DFT results

- Ag2 Hg2 S5 Sc2 Te1 in P1, no. 1: HSE06 ρ_calc 5.236 g/cm³, average nearest-neighbor distance ⟨dNN⟩ 2.500 Å, length of lattice vector a 7.239 Å, b-axis lattice constant 7.264 Å, lattice constant c 7.305 Å, mean distance d_avg of the 4 nearest atoms from the Ag site 2.640 Å
- Ba1 Mn1 Sb1 Sn1 in Cmcm, no. 63: r2SCAN ρ_calc 5.951 g/cm³, average nearest-neighbor distance ⟨dNN⟩ 2.988 Å, length of lattice vector a 5.016 Å, b-axis lattice constant 18.68 Å, lattice constant c 5.154 Å, mean distance d_avg of the 5 nearest atoms from the Mn site 2.798 Å
- As2 Ni2 Ta1 in P-3m1, no. 164: r2SCAN ρ_calc 9.871 g/cm³, average nearest-neighbor distance ⟨dNN⟩ 2.360 Å, length of lattice vector a 3.915 Å, lattice constant c 5.679 Å, mean distance d_avg of the 12 nearest atoms from the Ta site 2.783 Å
- Ge3 Si1 Ti2 in P3m1, no. 156: r2SCAN ρ_calc 3.989 g/cm³, average nearest-neighbor distance ⟨dNN⟩ 2.473 Å, length of lattice vector a 3.981 Å, lattice constant c 10.37 Å, mean distance d_avg of the 4 nearest atoms from the Ti site 2.519 Å
- Co3 Fe2 Ni1 in C2/m, no. 12: PBEsol ρ_calc 8.979 g/cm³, average nearest-neighbor distance ⟨dNN⟩ 2.440 Å, length of lattice vector a 7.728 Å, b-axis lattice constant 3.525 Å, lattice constant c 4.915 Å, lattice parameter β (conventional cell) 106.5 deg
- C1 La1 Mo2 Sn2 in P4/mmm, no. 123: r2SCAN ρ_calc 8.255 g/cm³, average nearest-neighbor distance ⟨dNN⟩ 2.521 Å, length of lattice vector a 4.351 Å, lattice constant c 6.166 Å, mean distance d_avg of the 5 nearest atoms from the Sn site 2.761 Å
- O1 S7 Ti4 in P1, no. 1: PBEsol ρ_calc 3.162 g/cm³, average nearest-neighbor distance ⟨dNN⟩ 2.186 Å, length of lattice vector a 4.752 Å, b-axis lattice constant 4.785 Å, lattice constant c 9.976 Å
- Bi2SbS in R-3m: PBEsol ρ_calc 8.595 g/cm³, average nearest-neighbor distance ⟨dNN⟩ 2.997 Å, length of lattice vector a 4.458 Å, lattice constant c 19.26 Å, mean distance d_avg of the 6 nearest atoms from the Sb site 3.113 Å
- Be1 Cd1 S4 Zn2 in R3m, no. 160: r2SCAN ρ_calc 4.030 g/cm³, average nearest-neighbor distance ⟨dNN⟩ 2.268 Å, length of lattice vector a 3.788 Å, lattice constant c 37.83 Å, mean distance d_avg of the 4 nearest atoms from the Cd site 2.488 Å
- calcium thioaluminate (CaAl2S4) in R-3m, no. 166: r2SCAN+D3(BJ) ρ_calc 2.393 g/cm³, average nearest-neighbor distance ⟨dNN⟩ 2.288 Å, length of lattice vector a 3.769 Å, lattice constant c 37.62 Å, mean distance d_avg of the 6 nearest atoms from the Ca site 2.716 Å
- O6 P2 Ra1 in P-31m, no. 162: r2SCAN ρ_calc 5.807 g/cm³, average nearest-neighbor distance ⟨dNN⟩ 1.825 Å, length of lattice vector a 4.576 Å, lattice constant c 6.055 Å, mean distance d_avg of the 6 nearest atoms from the P site 1.713 Å
- Ir1 Mo1 Ti1 V1 in F-43m, no. 216: r2SCAN ρ_calc 11.14 g/cm³, average nearest-neighbor distance ⟨dNN⟩ 2.656 Å, length of lattice vector a 6.134 Å, mean distance d_avg of the 8 nearest atoms from the V site 2.656 Å
- La4Ga2Al in R-3m: r2SCAN ρ_calc 5.783 g/cm³, average nearest-neighbor distance ⟨dNN⟩ 3.169 Å, length of lattice vector a 5.283 Å, lattice constant c 25.73 Å, d_avg (La site to first-shell neighbours) 3.388 Å
- Ca3AsBr3 in Pm-3m: r2SCAN ρ_calc 3.478 g/cm³, average nearest-neighbor distance ⟨dNN⟩ 2.961 Å, length of lattice vector a 5.921 Å, mean distance d_avg of the 6 nearest atoms from the Ca site 2.961 Å [experimental value: a = 5.91 Å]
- ScTi in P-6m2, 1 + 1 superlattice: PBEsol ρ_calc 3.910 g/cm³, average nearest-neighbor distance ⟨dNN⟩ 2.985 Å, length of lattice vector a 3.081 Å, lattice constant c 4.795 Å, average distance d_avg from Ti to the 12 nearest atoms 3.033 Å, average distance d_avg from Sc to the 12 nearest atoms 3.033 Å
- potassium azide (KN3) in P4/mmm, no. 123: r2SCAN ρ_calc 1.965 g/cm³, average nearest-neighbor distance ⟨dNN⟩ 1.622 Å, length of lattice vector a 3.547 Å, lattice constant c 5.449 Å, mean distance d_avg of the 8 nearest atoms from the K site 2.944 Å [experimental value: KN3 (I4/mcm): density = 2.04 g/cm³ (293 K)]